Computed values

crystal, space group, functional, mean atomic volume [Å3/atom], measured
Hf5MnCo6, Immm, r²SCAN, 15.3, -
ordered Na0.5Li0.5YTe2, P2/m, r²SCAN+rVV10, 29.8, -
WRh4Ir2Pt2, C2/m, r²SCAN, 14.4, -
C26H32F2S2, P-1, r²SCAN+rVV10, 8.8, -
FrH2I, Pmmn, r²SCAN+rVV10, 31.6, -
Cs4PtP2S8, P-1, r²SCAN+rVV10, 30.0, -
Cs2Pb3HgBr8, R3m, r²SCAN+rVV10, 43.4, -
La8Co3Pd2, C2/m, r²SCAN, 30.1, -
La4Sb2AsSe, P2/m, r²SCAN+rVV10, 31.7, -
MgIn6Sn5, Cmmm, r²SCAN, 26.2, -
Sc3PdSe, Cmcm, r²SCAN, 21.3, -
Fr3TcO3, P21/m, r²SCAN+rVV10, 27.7, -
Sr2IrNbO6, P21/m, r²SCAN, 12.7, -
NaTl2IrCl6, Fm-3m, r²SCAN+rVV10, 24.7, -
CsGeB3O7, Pna21, r²SCAN, 13.8, "volume 13.69 Å³/atom (293 K, diffraction)"
Ba3Rh2Hg2, C2/m, r²SCAN, 32.0, -
C6H2CdN2O4, P21/c, r²SCAN+rVV10, 10.7, "volume 11.26 Å³/atom (292 K, diffraction)"
SmCo2In, Pmma, r²SCAN, 18.7, -
Cs2RbAs2, C2/c, r²SCAN+rVV10, 39.8, -
Y2Pd4Ga5, Fmmm, r²SCAN, 18.1, -
KLi2CuI4, I-42m, r²SCAN+rVV10, 32.0, -
Tl3Sc3NpSe8, R-3m, r²SCAN+rVV10, 27.7, -
Sc6MnAl2, P-62m, r²SCAN, 21.7, -
Na3CoCr3S8, R-3m, r²SCAN, 18.4, -